First-principles data

[vdW-DF-cx] orthorhombic PtGeSi (Imm2) (remark: without LO-TO splitting): top optical phonon = 272 cm⁻¹
[DFT-r2SCAN] orthorhombic Rb2AuBi (Cmcm), at the lattice parameters of Rb2AgBi (remark: without LO-TO splitting): top optical phonon = 144 cm⁻¹
[rVV10] orthorhombic SbNS2Cl6 (Immm), at 1.5 GPa (remark: without LO-TO splitting): top optical phonon = 1469 cm⁻¹
[SevenNet-l3i5 (machine-learned potential)] orthorhombic Ti3Ir2CuGaAl2 (Amm2) (remark: without LO-TO splitting): top optical phonon = 328 cm⁻¹
[DFT-r2SCAN] triclinic HgGaAlS3Se (P1), -3% biaxial (010) strain at constant perpendicular cell length (remark: without LO-TO splitting): top optical phonon = 462 cm⁻¹
[DFT-PBEsol] FeSi-type ruthenium monosilicide (remark: without LO-TO splitting): top optical phonon = 447 cm⁻¹
[DFT-r2SCAN] monoclinic SrAl4S7 (C2/c), uniaxially strained by -2% along [010] (remark: without LO-TO splitting): top optical phonon = 530 cm⁻¹
[DFT-PBEsol] monoclinic Sn2Te5 (C2/m) (remark: without LO-TO splitting): top optical phonon = 167 cm⁻¹
[DFT-r2SCAN] CaAgRhH6 (F-43m), -1.5% uniaxial strain along [001] (remark: without LO-TO splitting): top optical phonon = 1960 cm⁻¹
[PET-MAD-S 1.6 (machine-learned potential)] triclinic KNaCdSiS2Se2 (P1) (remark: without LO-TO splitting): top optical phonon = 529 cm⁻¹
[MACE-MPA-0 (machine-learned potential)] Au3ZnGa2 (P4/mmm) (remark: without LO-TO splitting): top optical phonon = 145 cm⁻¹
[DFT-PBEsol] Hf2Si (I4/mcm) (remark: without LO-TO splitting): top optical phonon = 354 cm⁻¹
[DFT-r2SCAN] cubic Tl2SiF6 (Fm-3m) (remark: without LO-TO splitting): top optical phonon = 721 cm⁻¹ [observed: highest zone-centre phonon 690 cm⁻¹ (powder, ATR infrared spectroscopy)]
[DFT-PBEsol] CoNiO3 (R-3) (remark: without LO-TO splitting): top optical phonon = 628 cm⁻¹
[DFT-PBEsol] tetragonal Cu6TaVTe8 (P-4m2) (remark: without LO-TO splitting): top optical phonon = 296 cm⁻¹
[DFT-PBEsol] monoclinic Mg3Zn3S2Te3Se (Cm), uniaxially strained by +1% along [010] (remark: without LO-TO splitting): top optical phonon = 324 cm⁻¹
[r²SCAN+D3(BJ)] tetragonal BCl (P4_2/nmc), at 2 GPa (remark: without LO-TO splitting): top optical phonon = 1394 cm⁻¹ [observed: BCl (P42/nmc) at ambient pressure: highest zone-centre phonon 1302 cm⁻¹ (Raman and infrared spectroscopy)]
[DFT-PBEsol] Ba2LaNbO6 (R-3), -1.6% biaxial strain in the (0001) plane (remark: without LO-TO splitting): top optical phonon = 773 cm⁻¹
[r²SCAN+D3(BJ)] tetragonal BaCu2O2 (I4_1/amd) (remark: without LO-TO splitting): top optical phonon = 616 cm⁻¹
[r²SCAN+D3(BJ)] YHBrI (P63mc), -1% uniaxial strain along [0001] (remark: without LO-TO splitting): top optical phonon = 1009 cm⁻¹
[DFT-PBEsol] NbSi (Cmcm) (remark: without LO-TO splitting): top optical phonon = 461 cm⁻¹
[DFT-PBEsol] orthorhombic Al4GaN4As (Imm2) (remark: without LO-TO splitting): top optical phonon = 697 cm⁻¹
[DFT-r2SCAN] Y2RuNiZn (Imm2), +1% biaxial strain in the (001) plane (remark: without LO-TO splitting): top optical phonon = 194 cm⁻¹
[DFT-PBEsol] orthorhombic TiGe (Pnma) (remark: without LO-TO splitting): top optical phonon = 311 cm⁻¹